Benchmark for Ni(N2H4)3(NO3)2 (P-3c1)

Volume. Calculations give 7.66 Å³/atom with r2SCAN+rVV10. In the lab it is 7.96 Å³/atom (150 K, diffraction).